Calculated properties

zincblende BP (F-43m, cubic)
functional: LDA
reciprocal of the direction-averaged inverse hole effective mass: 0.286 m_e

TlBiTeSe (C2/m, monoclinic)
functional: GGA-PBE
reciprocal of the direction-averaged inverse hole effective mass: 0.179 m_e
excess enthalpy over a mechanical mixture of R-3m TlBiSe2 and R-3m TlBiTe2: 7.419 meV atom⁻¹

sphalerite-type CdTe, external pressure of 4 GPa
functional: r2SCAN+rVV10
reciprocal of the direction-averaged inverse hole effective mass: 0.212 m_e
measured: CdTe (F-43m) at ambient pressure: hole mass = 0.72 mₑ (of the heavy hole)

O3-NaCoO2 (R-3m)
functional: LDA
reciprocal of the direction-averaged inverse hole effective mass: 4.821 m_e

rhombohedral NaN3, external pressure of 5 GPa
functional: LDA
reciprocal of the direction-averaged inverse hole effective mass: 1.854 m_e

ordered Ge0.5Si0.5C (P-4m2, tetragonal)
functional: AM05
reciprocal of the direction-averaged inverse hole effective mass: 0.408 m_e

rocksalt BaS
functional: GGA-PBEsol
reciprocal of the direction-averaged inverse hole effective mass: 0.529 m_e
GH: 26.51 GPa
aggregate Young's modulus Y (VRH): 66.83 GPa
second-order elastic constant C11: 105.9 GPa
second-order elastic constant C12: 16.88 GPa

ordered Mg0.5Zn0.5Se (R-3m, rhombohedral)
functional: PBEsol+U
remark: doubtful
reciprocal of the direction-averaged inverse hole effective mass: 0.539 m_e

zinc-blende BeS (F-43m), at 6 GPa
functional: GGA-PBEsol
reciprocal of the direction-averaged inverse hole effective mass: 0.440 m_e
GH: 70.31 GPa
aggregate Young's modulus Y (VRH): 176.4 GPa
second-order elastic constant C11: 184.6 GPa
second-order elastic constant C12: 87.24 GPa

wurtzite ZnO (P63mc, hexagonal), +2% biaxial (0001) strain at constant perpendicular cell length
functional: r²SCAN
reciprocal of the direction-averaged inverse hole effective mass: 0.536 m_e
total energy per atom referenced to zero strain: 9.469 meV atom⁻¹
average in-plane stress (tensile positive): 6.219 GPa
measured: unstrained ZnO (wurtzite, P63mc): hole mass = 0.59 m_e

sphalerite (ZnS)
functional: GGA-PBE
reciprocal of the direction-averaged inverse hole effective mass: 0.365 m_e
GH: 33.12 GPa
aggregate Young's modulus Y (VRH): 86.00 GPa
second-order elastic constant C11: 98.07 GPa
second-order elastic constant C12: 57.53 GPa
measured: hole mass = 0.59 m_e (zincblende, 300 K), shear modulus = 33 GPa (cubic, 293 K, polycrystal average from single-crystal data), Young's modulus = 75 GPa (zincblende), C11 = 98.1 GPa (zinc blende), C12 = 64.6 GPa (cubic)

CdZnSSe (R3m)
functional: GGA-PBE
reciprocal of the direction-averaged inverse hole effective mass: 0.262 m_e

TiSiC2 (P3m1, trigonal), uniaxially strained by +2% along [0001], zero transverse strain
functional: GGA-PBEsol
reciprocal of the direction-averaged inverse hole effective mass: 0.382 m_e
total energy per atom referenced to zero strain: 2.744 meV atom⁻¹
stress along the uniaxial loading direction (positive for tension): 3.970 GPa

InGa2P2As (P3m1)
functional: GGA-PBEsol
reciprocal of the direction-averaged inverse hole effective mass: 0.122 m_e
GH: 41.03 GPa
aggregate Young's modulus Y (VRH): 103.4 GPa
second-order elastic constant C11: 132.2 GPa
second-order elastic constant C12: 43.77 GPa

T2-MgAl2C2, under uniaxial strain of -1% in the [11-20] direction
functional: GGA-PBEsol
remark: doubtful
reciprocal of the direction-averaged inverse hole effective mass: 0.617 m_e

InAlP2 (P3m1)
functional: GGA-PBEsol
reciprocal of the direction-averaged inverse hole effective mass: 0.295 m_e
GH: 37.01 GPa
aggregate Young's modulus Y (VRH): 95.45 GPa
second-order elastic constant C11: 128.5 GPa
second-order elastic constant C12: 53.72 GPa